{"compound": "SrPd2Ge2", "space_group": "I4/mmm", "method": "MACE-MPA-0 (machine-learned potential)", "volume [Å³ per atom]": 20}
{"compound": "TaSiC2", "space_group": "P-6m2, no. 187", "method": "GGA-PBEsol", "volume [Å³ per atom]": 12}
{"compound": "GaAlN2", "space_group": "P4/mmm, no. 123", "system": "uniaxially strained by -0.75% along [110]", "method": "PET-OMat-S (machine-learned potential)", "volume [Å³ per atom]": 9}
{"compound": "LiCu2Si", "space_group": "Fm-3m, no. 225", "measured": "volume 12.04 Å³/atom (diffraction)", "method": "r2SCAN meta-GGA", "volume [Å³ per atom]": 12}
{"compound": "rock-salt ZrC", "space_group": "Fm-3m, no. 225", "system": "uniaxially strained by -1.5% along [110]", "measured": "unstrained ZrC (Fm-3m): volume 12.98 Å³/atom (298 K, diffraction)", "method": "MACE-MPA-0 (machine-learned potential)", "volume [Å³ per atom]": 13}
{"compound": "rock-salt NaH", "measured": "volume 14.53 Å³/atom (diffraction)", "method": "r2SCAN meta-GGA", "volume [Å³ per atom]": 14}
{"compound": "rock-salt MgS", "space_group": "Fm-3m", "system": "-1.5% uniaxial strain along [110]", "measured": "unstrained MgS (Fm-3m): volume 17.61 Å³/atom (diffraction)", "method": "GGA-PBEsol", "volume [Å³ per atom]": 17}
{"compound": "K2CaC2O6", "space_group": "R-3m, no. 166", "measured": "volume 13.76 Å³/atom (diffraction)", "method": "r2SCAN meta-GGA", "volume [Å³ per atom]": 14}
{"compound": "L12 Ni3Ge", "system": "uniaxially strained by +2.4% along [111]", "method": "r2SCAN meta-GGA", "volume [Å³ per atom]": 11}
{"compound": "LuN", "space_group": "Fm-3m, no. 225", "measured": "volume 13.53 Å³/atom (diffraction)", "method": "GGA-PBEsol", "volume [Å³ per atom]": 13}
{"compound": "3C-SiC", "space_group": "F-43m, no. 216", "measured": "volume 10.35 Å³/atom (diffraction)", "method": "PET-OMat-S (machine-learned potential)", "volume [Å³ per atom]": 10}
{"compound": "A15 Mo3Ga", "space_group": "Pm-3n", "measured": "volume 15.05 Å³/atom (35 K, diffraction)", "method": "PET-OMAD-S (machine-learned potential)", "volume [Å³ per atom]": 15}
{"compound": "NbMo3N4", "space_group": "P-6m2", "method": "GGA-PBEsol", "volume [Å³ per atom]": 10}
{"compound": "AlBAs2", "space_group": "R3m, no. 160", "method": "GGA-PBEsol", "volume [Å³ per atom]": 18}
{"compound": "ScAlRh2", "space_group": "P4/mmm", "method": "GGA-PBEsol", "volume [Å³ per atom]": 15}
{"compound": "α-LaC2", "measured": "volume 16.95 Å³/atom (diffraction)", "method": "GGA-PBEsol", "volume [Å³ per atom]": 16}
{"compound": "NiAs-type NiSb", "measured": "volume 17.28 Å³/atom (diffraction)", "method": "PET-OMAD-S (machine-learned potential)", "volume [Å³ per atom]": 17}
{"compound": "B2 RuAl", "space_group": "Pm-3m, no. 221", "system": "+0.8% biaxial strain parallel to (001)", "measured": "unstrained RuAl (Pm-3m): volume 13.39 Å³/atom (diffraction)", "method": "SevenNet-0 (machine-learned potential)", "volume [Å³ per atom]": 14}
{"compound": "CuRhO2", "space_group": "R-3m, no. 166", "measured": "volume 11.71 Å³/atom (diffraction)", "method": "GGA-PBE", "volume [Å³ per atom]": 11}
{"compound": "ZrNbC", "space_group": "R3m", "method": "r2SCAN meta-GGA", "volume [Å³ per atom]": 16}
{"compound": "B2 TaMo", "method": "GGA-PBEsol", "volume [Å³ per atom]": 16}
{"compound": "Cs2GeCl6", "space_group": "Fm-3m, no. 225", "measured": "volume 29.56 Å³/atom (diffraction)", "method": "r2SCAN meta-GGA", "volume [Å³ per atom]": 31}
{"compound": "rock-salt BaTe", "space_group": "Fm-3m", "system": "+0.75% uniaxial strain along [110]", "measured": "unstrained BaTe (Fm-3m): volume 42.62 Å³/atom (diffraction)", "method": "PBE+D3(BJ)", "volume [Å³ per atom]": 42}
{"compound": "C15 ZrW2", "measured": "volume 18.40 Å³/atom (diffraction)", "method": "r2SCAN meta-GGA", "volume [Å³ per atom]": 19}
{"compound": "ilmenite-type CdGeO3", "measured": "CdGeO3 (C2/c): volume 13.41 Å³/atom (diffraction)", "method": "AM05", "volume [Å³ per atom]": 12}
{"compound": "KTaO3", "space_group": "Pm-3m, no. 221", "system": "P = 10 GPa", "measured": "KTaO3 (Pm-3m) at ambient pressure: volume 12.69 Å³/atom (298 K, diffraction)", "method": "PET-OMat-S (machine-learned potential)", "volume [Å³ per atom]": 12}
{"compound": "fluorite CdF2", "measured": "volume 13.03 Å³/atom (diffraction)", "method": "PET-OMAD-S (machine-learned potential)", "volume [Å³ per atom]": 13}
{"compound": "ScPbSe2", "space_group": "P4/mmm, no. 123", "method": "PET-OMAD-S (machine-learned potential)", "volume [Å³ per atom]": 24}
{"compound": "defect chalcopyrite ZnGa2Se4", "method": "PET-OMAD-S (machine-learned potential)", "volume [Å³ per atom]": 24}
{"compound": "ZrScRu2", "space_group": "P4/mmm", "method": "PET-OMAD-S (machine-learned potential)", "volume [Å³ per atom]": 16}
{"compound": "Al2PSb", "space_group": "P3m1", "method": "GGA-PBEsol", "volume [Å³ per atom]": 25}
{"compound": "hcp Cd", "space_group": "P63/mmc", "measured": "volume 21.59 Å³/atom (diffraction)", "method": "GGA-PBE", "volume [Å³ per atom]": 23}